Crystal; Space group; Case; Functional; Remark; Result; measured
Al1 Ga1 O3(11-20) surface; R3c; 7.4 Å film; HSE06@PBE; -; computed VBM–CBM gap 3.80 eV; Al1 Ga1 O3 (alloy, R-3c): band gap = 6.45 eV (film, XPS energy-loss onset)
Ge1 N4 Si2; Cc; neutral missing nitrogen atom (site 1 of 4), 28-atom cell; HSE06@PBE; -; "computed largest energy gap near the Fermi level 1.546 eV; computed HOMO-LUMO gap 0.959 eV; total spin magnetic moment of the cell 0.999 μB; largest atomic spin magnetic moment 0.206 μB"; -
B3 N2 P1; Cm; -; HSE06@PBE; -; "computed largest energy gap near the Fermi level 2.006 eV; computed HOMO-LUMO gap 2.006 eV"; -
Co1 Ti1; Pm-3m; -; DFT (PBEsol); doubtful; total magnetic moment per atom 0.00 Bohr magnetons per atom; -
ordered InSe0.5S0.5; P3m1; -; DFT (LDA); doubtful: it includes the strain energy of another functional's geometry; formation energy from the elements -0.52 eV per atom; -
S1 Se1 W1; P3m1; neutral missing selenium atom (site 4 of 4), 36-atom cell, from the pure elements; r2SCAN+rVV10; doubtful: it includes the strain energy of another functional's geometry; E_form 2.75 eV; -
sederholmite (NiSe); -; neutral missing selenium atom, 32-atom cell; DFT (PBEsol); -; near-Fermi-level density of states (DOS, window half-width ≈ 0.4 eV) 0.723 states/eV per atom; -
Ag2 Au3 In3 Pd4; Imm2; -; DFT (PBE); without LO-TO splitting; maximum zone-center phonon frequency (no LO-TO splitting) 160 cm^-1; -
ordered Ge0.375Si0.625; R3m; -; rSCAN; -; "computed largest energy gap near the Fermi level 0.743 eV; computed HOMO-LUMO gap 0.743 eV"; -
rutile GeO2; -; -; DFT (PBEsol); -; "unit-cell edge length a 4.426 Å; cell length c 2.887 Å"; a = 4.396 Å (298 K, X-ray powder diffraction)
WMo; Cmmm; (010) surface, 9.0 Å film; r2SCAN+rVV10; -; vacuum work function 4.88 eV; -
Se4 Sn1 Ti1; P2/m; -; DFT (PBE); doubtful: it includes the strain energy of another functional's geometry; formation energy from the elements -0.65 eV per atom; -
Ge-III(001) surface; -; 9.0 Å film, hydrogen-capped; hybrid DFT (HSE06); -; computed E_g^dir 1.939 eV; -
Mg3SeTe2; C2/m; Cl substituting for Se, 12.5% Cl; DFT (r2SCAN); -; "unit-cell edge length a 21.34 Å; b-axis length 4.113 Å; cell length c 7.100 Å; ⟨d_NN⟩ (dopant site, 6-fold coordination) 3.015 Å; change in average atomic volume 0.801 %"; -
Ge2 Si4 W3; C2/m; gallium-on-silicon substitution (next to 1 Ge, 4 Si and 5 W), 6.25% Ga; DFT (PBEsol); -; near-Fermi-level density of states (DOS, window half-width ≈ 0.4 eV) 0.196 states/eV per atom; -
As2 Ga1 In2 P1; P3m1; -; DFT (PBE); doubtful; "polycrystalline shear modulus in the Voigt-Reuss-Hill approximation 28.77 GPa; Young's modulus (Voigt–Reuss–Hill average) 73.52 GPa; elastic stiffness constant C11 96.41 GPa; elastic stiffness constant C12 38.72 GPa; elastic stiffness constant C13 28.57 GPa; elastic stiffness constant C33 112.1 GPa"; -